Calculated properties

Within GGA-PBE, the (110) facet of zinc-blende SnGe (hydrogen-terminated film, 11.0 Å thick) is found to have a centre-to-centre vertical distance between the film's highest and lowest atoms other than hydrogen of 8.673 Å and a minimum interatomic distance excluding H atoms of 2.657 Å.

Within GGA-PBEsol, Cd4SeS3 (space group P-43m) is found to have a calculated VBM–CBM gap of 0.8 eV.

CeLaTe6 (space group Amm2) was studied in r²SCAN, where its calculated VBM–CBM gap equals 0.0 eV.

Within GGA-PBE, the (001) facet of dititanium carbide (space group Fd-3m) (8.6 Å thick layer) is found to have a N(E) within ~0.2 eV of EF of 0.623 states/eV per atom.

β-zirconium was studied in revPBE, where its N(E) within ~0.4 eV of EF equals 1.892 states/eV per atom.

The point defect Ag_Tc^{×} in silver pertechnetate (space group I41/a) (24 atoms/cell) was studied in DFT-LDA, where its mean outward relaxation of the nearest neighbours around the defect equals 0.252 Å and its maximum displacement of a host atom from its unrelaxed position equals 0.591 Å.

The point defect Zr_Sr in Ga2SrH2 (space group P-3m1) (on 1 of 8 sublattice sites) was studied in GGA-PBE, where its substitution energy E_sub equals 2.6 eV.

A neutral C-on-N antisite in TaTiCN (space group P4/mmm) (32-atom cell, from the pure elements) was studied in r²SCAN, where its E_f equals 0.9 eV.

Within rev-vdW-DF2, a two-dimensional crystal of WNbS4 (space group Cm) (2L) is found to have a cleavage energy Ecl of 0.4 J m-2.

Within rev-vdW-DF2, a two-dimensional crystal of orthorhombic palladium disulfide (2L) is found to have an average nearest-neighbor distance of 2.189 Å, a thickness between the outermost atoms of 5.038 Å and an average spacing between adjacent layers of 3.718 Å.

Within GGA-PBEsol, the point defect Sb_Sn (site 2 of 2) in Sn4PbTe5 (space group I4/mmm) (12.5% Sb-doped) (remark: doubtful) is found to have a total spin moment per cell of 0.261 μ_B and a max. atomic spin moment ms of 0.070 μ_B.

The (11-20) facet of NiTeSe (space group P3m1) (5.6 Å thick layer) was studied in GGA-PBE, where its work function Φ equals 4.9 eV.

The (10-10) facet of VWN2 (space group P-3m1) (7.3 Å thick layer) was studied in GGA-PBE, where its surface energy per unit area equals 2.2 J m-2.

AuPtBa2As2 (space group P-6m2) was studied in GGA-PBEsol, where its cell parameter a equals 4.399 Å, its c lattice constant equals 9.373 Å, its density equals 8.633 g/cc, its average nearest-neighbor distance equals 2.827 Å and its separation of the closest pair of atoms equals 2.540 Å.

Experimentally, GaInS3 (P61) has a band gap of 2.73 eV (imaging spectroscopic ellipsometry). GaInS3 (space group R3c) was studied in GW (G₀W₀@PBE), where its calculated VBM–CBM gap equals 1.1 eV.

GaIn2AsSb2 (space group P3m1) was studied in GGA-PBEsol, where its E_f equals -0.1 eV atom⁻¹.